Computed values

OFR2 gives CrPt6In (P4/mmm) (remark: doubtful: it includes the strain energy of another functional's geometry) a formation energy from the elements of -0.33 eV per atom.
When GaP (F-43m) at ambient pressure is measured, the volume is 20.24 Å³/atom (diffraction). PBEsol predicts that wurtzite GaP (P63mc) (at 4 GPa) has a cell volume per atom of 19.2 Å^3/atom.
BEEF-vdW gives CH4P2Se (P21212) (at 0.5 GPa) a calculated direct gap E_g,dir of 1.172 eV.
r²SCAN predicts that trigonal Pb₃Cd₃SSe₅ (P3m1) has a formation energy from the elements of -0.60 eV per atom.
PBEsol gives monoclinic TaMo₂W₃Al₂ (C2) (biaxial ε_∥ = -0.5%, (001) plane) a cell volume per atom of 15.3 Å^3/atom.
LDA gives a sheet of PbFI an EA of 4.46 eV.
LDA predicts that tetragonal FeNi₉Cu₂ (P4/mmm) has a density of states within about 0.4 eV of the Fermi energy of 1.226 states/eV per atom, a near-E_F spin polarization of -50.69 % and a largest on-site spin moment of 2.710 Bohr magnetons.
GW (G0W0 from r2SCAN) predicts that AgZnPS2O2 (C2) has a calculated direct gap E_g,dir of 4.546 eV.
PBEsol predicts that Cd5MgS3Te3 (Cm) has a hole effective mass (harmonic mean over directions) of 0.254 m0.
In experiments on SrHfO3 (Pnma), the formation enthalpy is -426.26 kcal/mol (298 K). r²SCAN gives tetragonal perovskite strontium hafnate a formation energy from the elements of -3.75 eV per atom.
LDA+SOC predicts that tetragonal PuPd₂Si₂ (I4/mmm) ((110) plane strained biaxially by +2.4%, remaining dimensions unchanged) has a net magnetic moment μ of 0.00 Bohr magnetons per atom.
HSE06 predicts that monoclinic InNF (C2/m) has a calculated direct gap E_g,dir of 3.303 eV.
PET-OMat-S (machine-learned potential) gives Ti3MoPd2 (P-3m1) (at 8 GPa) a cell volume per atom of 15.1 Å^3/atom.
HSE03 gives Mn3Fe3Pt2Ni2 (P4mm) (at 6 GPa) a density of states within about 0.2 eV of the Fermi energy of 0.323 states/eV per atom, a near-E_F spin polarization of -29.62 % and a largest on-site spin moment of 4.029 Bohr magnetons.
r²SCAN predicts that K5PtAuO2 (P4/mmm) has a unit cell dimension a of 5.285 angstrom, a cell parameter along the c axis of 9.133 angstrom, a density ρ of 4.033 g cm⁻³ and an average nearest-neighbour interatomic distance of 2.553 angstrom.
HSE06 gives trigonal Ti₃Si₃CN₅ (P3m1) (remark: doubtful: it includes the strain energy of another functional's geometry) a formation energy from the elements of -0.93 eV per atom.
v2-sregTM predicts that hexagonal Pd₅Cu₃ (P6₃/mcm) has a calculated electronic band gap of 0.00 eV.
PBE0 predicts that trigonal Cd₂Mg₂Se₃Te (P3m1) has a calculated direct gap E_g,dir of 2.011 eV and a 50th-percentile optical transition energy of 6.799 eV.
r²SCAN predicts that orthorhombic Lu₃Se₂S (Immm) has a density of states within about 0.2 eV of the Fermi energy of 0.423 states/eV per atom.
HSE06 gives orthorhombic Ta₆MoW₄Fe (Imm2) a density of states within about 0.4 eV of the Fermi energy of 0.516 states/eV per atom.
LDA predicts that orthorhombic RbHg₂InTe₄ (I222) has a CBM effective mass of 0.22 m0.
HSE06 gives triclinic Ga₃AlP₂SbAs (P1) (P = 4 GPa) a cell volume per atom of 21.9 Å^3/atom.
HSE06 predicts that tetragonal TaRhCoHg (I4̄m2) has a density of states within about 0.2 eV of the Fermi energy of 0.354 states/eV per atom and an average electron speed at the Fermi level of 6.549 10⁵ m/s.
PBEsol gives cubic TaF₃Cl (Pm3̄m) a density of states within about 0.2 eV of the Fermi energy of 0.351 states/eV per atom, a modulus of rigidity (Hill average) of 48.34 GPa, a Hill-averaged Young's modulus of 131.7 GPa, a second-order elastic constant C11 of 414.7 GPa, a second-order elastic constant C12 of 31.92 GPa and a second-order elastic constant C44 of 9.08 GPa.